First-principles data

* PtPdSi2 [Pmn21], +1% uniaxial strain along [100]: GGA-PBEsol volume 14.8 Å³ per atom
* SnGe3Te4 [Pm], +3% isotropic strain within the (001) plane: rev-vdW-DF2 energy relative to the unstrained cell 11.24 meV/atom, mean in-plane stress, positive in tension 1.996 GPa
* Ge2ZrTiO6 [P4/mmm], at p = 8 GPa: HSE06 hybrid DFT calculated band gap 2.41 eV
* Sn3Si3C4Ge2 [P3m1], +0.5% [1-100] uniaxial strain: rev-vdW-DF2 lattice constant a 3.364 Å, lattice constant c 20.72 Å, density 5.200 g/cm³, mean distance to the nearest neighbour 2.086 Å, shortest distance from C to its first shell of neighbours 1.794 Å, longest distance from C to its first shell of neighbours 2.100 Å
* InGa2Sb3 [P63mc]: PET-OMat-S (machine-learned potential) shear modulus (Hill average) 22.60 GPa, Young's modulus (Hill average) 57.08 GPa, elastic constant C11 71.57 GPa, elastic constant C12 28.96 GPa, elastic constant C13 18.14 GPa, elastic constant C33 87.84 GPa
* CdMg3S2Se2 [P3m1]: GGA-PBE hole mass (harmonic mean over directions) 0.572 m_e
* Ge2Sb2Se5 [P-3m1]: DFT-LDA volume 23.4 Å³ per atom
* CdZn3Te4 [P-43m]: GGA-PBEsol calculated smallest direct gap 1.013 eV
* H2SeO4 [P212121]: DFT-LDA calculated smallest direct gap 3.570 eV
* LiAgTaNbO6 [R3], +1% [1-100] uniaxial strain: GGA-PBEsol calculated smallest direct gap 2.047 eV
* CdInAlO4 [R3m], -1.5% axial strain along [0001] at fixed cross-section: MACE-MPA-0 (machine-learned potential) energy relative to the unstrained cell 2.505 meV/atom, uniaxial stress, positive in tension -4.286 GPa
* IrRuCo2 [P4/mmm]: GGA-PBE Drude plasma energy (along c) 7.191 eV, resistivity times mean free path, ρλ (mean over directions) 4.619 10⁻¹⁶ Ω m², resistivity times mean free path, ρλ (in the basal plane) 4.642 10⁻¹⁶ Ω m², resistivity times mean free path, ρλ (along c) 4.573 10⁻¹⁶ Ω m²
* NaBa3N [P63/mmc], strained +1.5% in shear between [0001] and [1-100]: GGA-PBEsol calculated band gap 0.00 eV [measured: unstrained NaBa3N (P63/mmc): band gap = 0 eV (metallic, no gap)]
* BiTaC2 [P63mc]: r²SCAN+D3(BJ) energy of formation 0.61 eV per atom
* NaPd2O3 [R-3m]: MACE-MPA-0 (machine-learned potential) lowest optical phonon at the zone centre (negative if imaginary) 95.02 cm⁻¹
* HgMg3S3Se [P3m1]: PET-OMat-S+D3(BJ) (machine-learned potential) energy of formation -1.10 eV per atom